Simulation summary

PBE gives Ta2Ti [#164] a density of states within about 0.2 eV of the Fermi level of 1.699 states/eV per atom.
LDA gives AlTaO4 [Pbcn] a mean electron mass of 0.84 m_e.
r2SCAN0 gives Lu3O12Sb5 [#217] a calculated smallest direct gap of 5.138 eV.
PBEsol predicts that O3Sc2 [#167] has a static permittivity of 20.4. As measured, O3Sc2 (Ia-3) has a static permittivity of 14.
PBEsol gives ClCuGaP [#24] (+2% biaxial strain in the (100) plane) a calculated band gap of 0.64 eV.
PBEsol predicts that Rb2SiF6 [Fm-3m] has a calculated band gap of 7.30 eV.
PBE gives HfSi4Zr [#22] an energy of formation of -0.54 eV/atom.
PBEsol gives CGe3 [#164] (remark: doubtful: it includes the strain energy of another functional's geometry) an energy of formation of 1.03 eV/atom.